As measured, Cd3P2 (P42/nmc) has a formation enthalpy of -113 kJ/mol (298 K). Within DFT (PBEsol), Cd3P2 [Ia-3] is found to have a heat of formation of -0.02 eV per atom.

Within r2SCAN meta-GGA, Ca4Nb2O9 [P-3m1] (at the lattice parameters of Sr4Nb2O9) is found to have a calculated minimum direct band gap of 3.458 eV.

TiCr3Al2C2 [P3m1] (+3% [11-20] uniaxial strain, lateral dimensions fixed) was studied in DFT (PBEsol), where its calculated energy band gap equals 0.00 eV.

Within DFT (PBEsol), CoNi2Fe3 [P3m1] is found to have a cell volume per atom of 10.9 Å³ per atom.

In experiments on VN (Fm-3m), the bulk modulus is 267.7 GPa (film, from elastic constants measured by line-focus acoustic microscopy). cubic VN was studied in GFN1-xTB (tight binding), where its bulk modulus B0 equals 163 GPa.

Al2Cu [P-3m1] (+2.4% equibiaxial strain in (0001)) was studied in DFT (PBEsol), where its D(E) averaged from about 0.2 eV below to about 0.2 eV above EF equals 0.248 states/eV per atom.

Y2Sc4InN7 [I4mm] was studied in MACE-MPA-0+D3(BJ) (machine-learned potential), where its lowest zone-centre optic mode frequency (negative when imaginary) equals 86.19 cm^-1.

Within DFT (PBEsol), HfTiCo3GeSi3 [Pm] (+4.5% shear strain between [010] and [001]) is found to have a D(E) averaged from about 0.2 eV below to about 0.2 eV above EF of 0.619 states/eV per atom, an E_strain of 6.063 meV/atom and a shearing stress (τ) of 3.276 GPa.

Pt2Ni2SiGe3 [Pm] (+2% biaxial strain in the (001) plane, other dimensions held) was studied in DFT (PBE), where its D(E) averaged from about 0.2 eV below to about 0.2 eV above EF equals 0.346 states/eV per atom.

Within DFT (PBE), GeSi3 [P2/m] (ε_[100] = -0.5%, uniaxial) (remark: doubtful: the gap is so narrow that the bands may be inverted) is found to have a direction-averaged hole mass mh (harmonic mean) of 0.205 m_e.

Within DFT (PBEsol), α-MoSi2 (ε_[110] = -0.8%, uniaxial) is found to have a D(E) averaged from about 0.2 eV below to about 0.2 eV above EF of 0.086 states/eV per atom, an E_strain of 1.222 meV/atom and a tension-positive uniaxial stress of -3.735 GPa.

PdPt3 [Pm-3m] was studied in DFT (PBEsol), where its heat of formation equals -0.03 eV per atom.